Calculated properties

Q: What does HISS give for TaNb3Au2 (Amm2)?
A: The calculated band-gap energy is 0.00 eV.

Q: What does WC give for stannite InCuZn2S4 (I-42m)?
A: The calculated band-gap energy is 0.71 eV.

Task: estimate the DFT-HSE06 result for Ga2In2AsP2Sb (P2).
Answer: calculated band-gap energy 0.61 eV

Task: estimate the DFT-HSE06 result for Y3InN (Pm-3m) (+1.5% biaxial strain in the (001) plane).
Answer: calculated band-gap energy 0.00 eV

When Mg0.5Zn0.5O (alloy, P63mc) is measured, the band gap is 4.5 eV (film).
Q: What does SCAN+rVV10 give for ordered Mg0.5Zn0.5O (P-3m1) (external pressure of 20 GPa) (remark: doubtful: the cell isn't fully relaxed)?
A: The calculated band-gap energy is 3.06 eV.

Q: What does HISS give for Ga2NiRh3 (P-3m1) ([0001], [11-20] shear strain component = +2.25%)?
A: The calculated band-gap energy is 0.00 eV.

Task: estimate the HISS+SOC result for Pb4Se2STe (Cm) ([001] axis strained uniaxially by +1%) (remark: doubtful: the k-points may have missed a band edge, or a crossing of bands).
Answer: calculated band-gap energy 0.75 eV

Task: estimate the HISS result for Sc6Bi2SbS3 (C2/m) (+1.6% uniaxial strain along [010], other dimensions held).
Answer: calculated band-gap energy 0.00 eV

Q: What does DFT-HSE06 give for PdNiPt4Cr2 (I4/mmm)?
A: The calculated band-gap energy is 0.00 eV.

Task: estimate the DFT-PBEsol result for SrPt3Cu2 (P6/mmm).
Answer: calculated band-gap energy 0.00 eV

Task: estimate the GW (G0W0@HSE06) result for ZnCd3Se3Te (Pm).
Answer: calculated band-gap energy 1.91 eV

Task: estimate the WC+SOC result for Mn3VNb2 (P4/mmm) (+3% biaxial strain parallel to (110)).
Answer: calculated band-gap energy 0.00 eV

When unstrained TiN (rock-salt (B1), Fm-3m) is measured, the band gap is 0 eV (a metal, no gap).
Task: estimate the DFT-r2SCAN result for TiN ([001], [110] shear strain component = +1.2%).
Answer: calculated band-gap energy 0.00 eV

Task: estimate the AM05+SOC result for IrSrKH6 (F-43m).
Answer: calculated band-gap energy 2.83 eV

Task: estimate the MS-B86bl result for GaCo2Ge2 (P-3m1).
Answer: calculated band-gap energy 0.00 eV

Task: estimate the sX-LDA result for Cd2Pb2SeTe3 (P3m1).
Answer: calculated band-gap energy 1.53 eV

Q: What does DD-r²SCANH+SOC give for YScBi2O8 (P2)?
A: The calculated band-gap energy is 3.10 eV.

Q: What does DFT-PBEsol give for CdCu2SiS2Se2 (C2)?
A: The calculated band-gap energy is 0.67 eV.

Task: estimate the DFT-HSE06 result for ZnBa2O3 (Immm).
Answer: calculated band-gap energy 2.17 eV

Q: What does r²SCAN+SOC give for SnLu4C2Sb (P-6m2) (in the Sc4SnC2Sb lattice)?
A: The calculated band-gap energy is 0.00 eV.

Q: What does DFT-HSE06 give for CoPdNi4 (P2/m) (remark: doubtful: it relaxed to a cell whose proportions differ from the given one's by over 8%)?
A: The calculated band-gap energy is 0.00 eV.

Experiment gives unstrained AlZr2 (phase not stated) a band gap of 0 eV (metallic, no gap).
Task: estimate the WC result for AlZr2 (I4/mcm) ([100] axis strained uniaxially by +4.5%).
Answer: calculated band-gap energy 0.00 eV

Task: estimate the HISS result for Fe2Rh (Fd-3m).
Answer: calculated band-gap energy 0.00 eV

Q: What does HISS give for AgZnInTe2Se (P1)?
A: The calculated band-gap energy is 1.37 eV.